crystal, symmetry, system, experimental value, theory, remark, electron affinity [eV]
Ga₃NAs₂, P3m1, "(112̄0) face, 5.6 Å slab", -, DFT (LDA), -, 4.67
InGaSSe, R3m, "2D slab, 4-layer", -, HSE06@PBE, doubtful, 5.48
CdTiBr₆, -, 2D slab, -, DFT-PBE, -, 5.60
SnBiSbTe₄, -, 2D slab, -, DFT (LDA), -, 4.71
Na2LiCo3O6, C2/m, "(100) surface, 18.9 Å film", -, LDA+U, -, 2.61
Be3HgS2Se2, R3m, "(11-20) surface, 3.6 Å film", -, DFT-PBEsol, -, 3.59
CrNbO4, I-4m2, "(100) surface, 7.7 Å film", -, DFT-PBEsol, -, 4.61
Ca₂SbBr, P6̄m2, "(112̄0) face, 7.9 Å slab", -, HSE06@PBE, -, 2.41
thallium indium sulfide-II, -, "(112̄0) face, 7.7 Å slab", -, DFT-r2SCAN, -, 4.40
Ge2SiC, P3m1, "(11-20) surface, 9.0 Å film", -, RPBE, -, 4.45
GeSi2C2Sn, P3m1, "(11-20) surface, 3.5 Å film", -, DFT-PBEsol, -, 4.17
W₃Se₄S₂, -, 2D slab, -, DFT-PBEsol, -, 3.58
ZrO₂ (zirconium(IV) oxide), -, "(010) slab, thickness ≈ 10 Å, Se substituted for the outermost O", -, DFT (LDA), -, 5.02
TiSnO₄, I4̄m2, "(100) face, 5.8 Å slab", -, HSE03, -, 3.87
W2S3Se, Pm, "sheet, 3 layers", -, vdW-DF-cx, doubtful, 4.33
zinc blende SiGe, F4̄3m, "(110) face, film thickness: 9.9 Å, termination: H", -, PBE0@PBE, -, 2.82
BiSbSeTe₂, R3m, "2D slab, 3-layer", -, HSEsol, doubtful, 4.46
Ga₃Al₂PSb₄, Imm2, "(100) face, 4.2 Å slab", -, DFT-PBE, -, 4.19
cuprite (red copper oxide), -, "(111) face, 5.0 Å slab", "Cu2O (cuprite, Pn-3m): electron affinity 3.1 eV (300 K, approximate)", DFT-PBE, -, 4.44
BiSb₃Te₆, Pm, "2D slab, 1 monolayer", -, DFT-HSE06, -, 4.15
WS₂ (tungsten(IV) sulfide), P6₃/mmc, "2D slab, 2-layer", "WS2 (R3m): electron affinity 3.62 eV (film, 1 layer, inverse photoemission with UPS)", DFT-r2SCAN, -, 3.96
HfSnS₄, -, 2D slab, -, DFT-PBE, -, 6.24
Ge₂CO₂, I4̄m2, "2D slab, 1 monolayer", -, r2SCAN+D3(BJ), -, 5.55
2H-gallium(III) antimonide, -, "(112̄0) face, 8.5 Å slab", "GaSb (zinc blende, F-43m): electron affinity 4.06 eV", DFT-r2SCAN, -, 3.82
gamma-gallium monoselenide, -, "2D slab, 3-layer", GaSe (phase not stated): electron affinity 3.35 eV, HSE06@PBE, -, 3.72
2H-LiNbS2, P63/mmc, "(10-10) surface, 11.5 Å film", -, DFT-PBE, -, 4.47
HfVO₄, P2₁, "(100) face, 4.8 Å slab", -, DFT-PBEsol, -, 4.89
Bi₂Se₃ (dibismuth triselenide), Pnma, "(010) face, 4.1 Å slab", -, HSE06@PBE, -, 4.28
Bi₂Sb₂S₃Te₃, -, 2D slab, -, DFT-HSE06, -, 4.67
BeZnO₂, I4̄2d, "(110) face, 7.6 Å slab", -, DFT (LDA), -, 3.99
AgBiS, Pnma, "(010) face, 4.4 Å slab", -, DFT-PBE, -, 4.57
Sn2SSe, R-3m, "(11-20) surface, 8.3 Å film", -, DFT-PBEsol, -, 3.84